Computed values

Be₂F₅Rb in C2, monoclinic, +1.5% shear strain between [010] and [100]; DFT-PBEsol; static dielectric constant 5.1
InGa2AlP4 in P-42m, +1% biaxial strain in the (001) plane; DFT-PBEsol (remark: doubtful); static dielectric constant 12.7
CdCs₂Te₂ in Ibam, orthorhombic; DFT (r2SCAN); static dielectric constant 8.1
ZnIr2Se4 in Fd-3m; DFT-PBEsol (remark: doubtful); static dielectric constant 16.5
rhombohedral LAO in R3̄c, rhombohedral; r2SCAN+D3(BJ)-ATM; static dielectric constant 26.2 [measured: static permittivity 23 (perovskite, ceramic, at microwave frequency)]
Ag₂Se₃Ti in Imm2, orthorhombic; DFT (r2SCAN); static dielectric constant 12.3
Ba₂Se₅Sr₂Te₃Ti₂ in P1, triclinic; DFT-PBEsol; static dielectric constant 13.7
Bi₂NaO₆Sc in R3, rhombohedral, +1.5% biaxial strain in the (0001) plane; DFT-PBEsol (remark: doubtful); static dielectric constant 23.7
AsMgPSi in I2₁2₁2₁, orthorhombic; DFT (r2SCAN); static dielectric constant 10.5
Ca2Al2O5 in Fmmm; DFT-PBEsol; static dielectric constant 11.3
KO₃Zr in C2/m, monoclinic; r2SCAN+D3(BJ); static dielectric constant 12.2
Al₂MgSe₄ in I4̄2m, tetragonal, +1.5% biaxial strain in the (001) plane; DFT-PBEsol; static dielectric constant 8.4
MgSe₅Zn₄ in I4̄, tetragonal; DFT-PBEsol; static dielectric constant 9.6
Ga6ScAlO12 in R-3; r2SCAN+D3(BJ)-ATM; static dielectric constant 20.3
boron nitride in F4̄3m, cubic, +1% uniaxial strain along [001]; r2SCAN+D3(BJ); static dielectric constant 6.9 [measured: unstrained BN (F-43m): static permittivity 7.1 (300 K, infrared reflectivity)]
AlB₄N₅ in I4̄m2, tetragonal, -0.75% biaxial strain in the (001) plane; DFT-PBEsol; static dielectric constant 8.6
scheelite calcium tungsten oxide; DFT-PBEsol; static dielectric constant 11.5 [measured: static permittivity 10.7 (powder, microwave permittivity measurement)]
Ag₂CsNaTe₂ in P3̄m1, trigonal; DFT-PBEsol (remark: doubtful); static dielectric constant 15.4
B₂NP in I4̄2d, tetragonal; DFT-PBEsol; static dielectric constant 9.1
NbO₅V in Pmn2₁, orthorhombic, +0.8% biaxial strain in the (001) plane; DFT-PBEsol; static dielectric constant 101.8
Ba₄Po₃Te in Pm3̄m, cubic; DFT-PBEsol; static dielectric constant 14.0
lutetium orthophosphate in P4/nbm, tetragonal; DFT (r2SCAN); static dielectric constant 11.2
NaCl-type barium monoxide; DFT (r2SCAN) (remark: doubtful: two programs disagree under PBEsol); static dielectric constant 59.2 [measured: static permittivity 34 (dielectric measurement up to radio frequencies)]
K3F2Cl in Immm; DFT (r2SCAN); static dielectric constant 5.7
BrLaO₂Pb in I4mm, tetragonal, +1% biaxial strain in the (001) plane; DFT (r2SCAN); static dielectric constant 18.9
Cl₆LiNa₂Rh in R3, rhombohedral, +1.6% uniaxial strain along [0001], other dimensions held; DFT (r2SCAN); static dielectric constant 5.6
Ga₂MgSSeTe₂ in P1, triclinic; DFT-PBEsol; static dielectric constant 10.9
AsBr₅Cs₂ in I4mm, tetragonal; r2SCAN+D3(BJ); static dielectric constant 6.9
Cd₅S₄Se₂Zn in Cm, monoclinic; DFT (r2SCAN); static dielectric constant 9.3
Th2N2Se in P-3m1, +2% uniaxial strain along [1-100], other dimensions held; DFT-PBEsol; static dielectric constant 22.2
zinc-blende beryllia, +3% biaxial strain in the (001) plane; DFT-PBEsol; static dielectric constant 7.4 [measured: unstrained BeO (P63mc): static permittivity 6.5 (ceramic, at 1 MHz)]
CdN₂Si in I4̄2d, tetragonal; DFT (LDA); static dielectric constant 10.9